DFT results

PmPo [Fm-3m, #225] by HSE06 (remark: 4f levels left out) => computed band gap 0.00 eV
HgPbSe2 [P-4m2] by HSE06 => formation energy -0.32 eV/atom
TaZrSi [I4/mmm, #139] by GAM => density of states within about 0.2 eV of the Fermi level 0.420 states/eV per atom
V<sub>12</sub>As<sub>3</sub>P [Fm-3, #202] by BLYP (remark: doubtful: the average over energy may be far from the value at the Fermi level itself, and can even change the other way) => density of states within about 0.4 eV of the Fermi level 0.834 states/eV per atom
Ti<sub>2</sub>C (dititanium carbide) [P-3m1, #164] by AM05 => density of states within about 0.2 eV of the Fermi level 0.789 states/eV per atom, mean Fermi velocity 2.384 10⁵ m/s
SnAlAuSe<sub>4</sub> [I-4, #82] by PBEsol => electron effective mass 0.08 m_e
NiPtCoRu<sub>3</sub> [P4mm, #99] by PBEsol => density of states within about 0.2 eV of the Fermi level 1.351 states/eV per atom, spin polarisation near the Fermi level -3.28 %, largest spin moment on one atom 0.920 μB
Pd<sub>4</sub>Sr<sub>2</sub>As<sub>3</sub> [I-4m2, #119], +1% biaxial strain in the (001) plane by PET-OMat-S (machine-learned potential) => volume 21.5 Å³/atom
RhNiCs<sub>2</sub>S<sub>4</sub> [P2/c, #13], -1% uniaxial strain along [010] by r²SCAN => lattice constant a 7.752 Å, lattice constant b 7.371 Å, lattice constant c 6.417 Å, density 5.209 g/cm³, mean distance to the nearest neighbour 2.627 Å, shortest distance from Cs to its first shell of neighbours 3.326 Å
SnAuCu [I4/mmm, #139], +1% biaxial strain in the (001) plane by r²SCAN => lattice constant a 4.161 Å, lattice constant c 12.64 Å, density 11.50 g/cm³, mean distance to the nearest neighbour 2.683 Å, shortest distance from Cu to its first shell of neighbours 2.653 Å, longest distance from Cu to its first shell of neighbours 2.943 Å
La<sub>2</sub>Ba<sub>2</sub>S<sub>5</sub> [Ima2, #46] by B3LYP => computed band gap 3.54 eV
Cu<sub>2</sub>Pt<sub>3</sub>Fe<sub>2</sub> [C2/m, #12] by PBEsol+DMFT => largest lasting moment of a d shell in the paramagnet 2.485 μB, largest instantaneous moment of a d shell 2.741 μB
Zr<sub>3</sub>TiS<sub>4</sub>Se<sub>4</sub> [P3m1, #156], on the lattice of TiW3S4Se4 by r2SCAN+D3(BJ) => mean distance to the nearest neighbour 2.505 Å, mean distance from the Zr site to its 6 nearest neighbours 2.555 Å
Sn<sub>4</sub>Ag<sub>3</sub>Ni<sub>5</sub>Zr<sub>4</sub> [P-43m, #215] by PET-OMat-S (machine-learned potential) => shear modulus (Hill average) 23.97 GPa, Young's modulus (Hill average) 67.63 GPa, elastic constant C11 140.6 GPa, elastic constant C12 118.7 GPa, elastic constant C44 40.17 GPa, Poisson's ratio (Hill average) 0.410
ReZr₂S₂Se₄ [P3m1] by SevenNet-l3i5 (machine-learned potential) (remark: doubtful: it includes the strain energy of another functional's geometry) => formation energy -0.82 eV/atom
Ca3In3Sn2VO14 [P321] by optPBE-vdW => median energy of the optical transitions 5.557 eV
trüstedtite (trinickel tetraselenide), +1% biaxial strain in the (001) plane by r²SCAN => density of states within about 0.4 eV of the Fermi level 0.610 states/eV per atom, energy relative to the unstrained cell 1.735 meV/atom, mean in-plane stress, positive in tension 1.522 GPa
Zn<sub>2</sub>Rh<sub>4</sub>TiMg [P4/mmm, #123] by HSE06 => computed band gap 0.00 eV
CdCuNaS<sub>2</sub> [P3m1, #156], at 4.5 GPa by PET-MAD-S 1.6 (machine-learned potential) => volume 18.4 Å³/atom
anti-CdI2-type dititanium oxide, +1% uniaxial strain along [0001] by PBEsol => density of states within about 0.2 eV of the Fermi level 0.370 states/eV per atom, mean Fermi velocity 3.711 10⁵ m/s, energy relative to the unstrained cell 1.053 meV/atom, uniaxial stress, positive in tension 2.897 GPa
Ti<sub>2</sub>CN [C2/m, #12] by PET-OMAD-S (machine-learned potential) => volume 9.6 Å³/atom
NbPt4Se8Te2 [P3m1] by r2SCAN+D3(BJ) => volume 22.4 Å³/atom
Pd<sub>2</sub>CaBaSi<sub>2</sub> [P4mm, #99] by MACE-MPA-0 (machine-learned potential) => elastic constant C44 20.66 GPa, Poisson's ratio (Hill average) 0.255, longitudinal speed of sound in a polycrystal 3.353 km/s, transverse speed of sound in a polycrystal 1.923 km/s, elastic Debye temperature 221.9 K
Ni<sub>7</sub>LuCa<sub>2</sub>P<sub>3</sub> [I-4m2, #119] by PBEsol => volume 14.2 Å³/atom
Pb<sub>3</sub>Pt<sub>2</sub>Se<sub>3</sub>Te<sub>2</sub> [R-3m, #166] by PET-OMat-S (machine-learned potential) => elastic constant C44 37.36 GPa, Poisson's ratio (Hill average) 0.321, longitudinal speed of sound in a polycrystal 3.119 km/s, transverse speed of sound in a polycrystal 1.603 km/s, elastic Debye temperature 180.1 K
AlNb<sub>2</sub>N [P6<sub>3</sub>/mmc, #194] by HSE06 => density of states within about 0.2 eV of the Fermi level 0.204 states/eV per atom
BaRhSi [P213], -3% biaxial strain in the (110) plane, other dimensions held by PBEsol => density of states within about 0.4 eV of the Fermi level 0.698 states/eV per atom, energy relative to the unstrained cell 23.19 meV/atom, mean in-plane stress, positive in tension -5.428 GPa
B19 PtV, at 2.5 GPa by PET-OMAD-S (machine-learned potential) => volume 13.6 Å³/atom [experiment: PtV (P4/mmm) at ambient pressure: volume 14.08 Å³/atom (diffraction)]
PdPtRhNb [P4mm, #99], on the lattice of CrRhPtPd by r²SCAN => computed band gap 0.00 eV
GaZn<sub>2</sub>AgS<sub>4</sub> [Aem2, #39] by r2SCAN-L => computed band gap 0.98 eV
6H-Ta<sub>2</sub>Ba<sub>4</sub>O<sub>9</sub> [P6<sub>3</sub>/m, #176], +2.4% uniaxial strain along [1-100] by r²SCAN => mean transverse strain -0.872 %
niobium gallium carbide MAX phase, +1% uniaxial strain along [0001], other dimensions held by r²SCAN => density of states within about 0.2 eV of the Fermi level 0.419 states/eV per atom, energy relative to the unstrained cell 1.311 meV/atom, uniaxial stress, positive in tension 2.889 GPa